Simulation summary

When Br5IRb2SnSr in Pmmm is calculated with DFT (LDA), the cell volume per atom is 39.0 A^3/atom.

We ran DFT-PBE on PtTi3 in Pm-3n and found that its cell volume per atom is 16.0 A^3/atom. In the lab, it shows a volume of 15.91 Å³/atom (diffraction).

We ran CHGNet 0.3.0 (machine-learned potential) on calcite-type scandium borate and found that its cell volume per atom is 10.3 A^3/atom. Experiment gives it a volume of 9.93 Å³/atom (diffraction).

We ran DFT-r2SCAN on Cd5HgS5Se in P3m1 (at 0.5 GPa) and found that its cell volume per atom is 25.8 A^3/atom.